Simulation summary

r²SCAN+rVV10 run on Ta4NbV3C4 in Pm finished: density of states within about 0.4 eV of the Fermi level = 0.390 states/eV per atom
DFT (PBEsol) run on ScAlO₃ in R3̄c, 5 GPa finished: volume = 9.2 Å³ per atom [measured: ScAlO3 (Pnma) at ambient pressure: volume = 9.30 Å³/atom (293 K, diffraction)]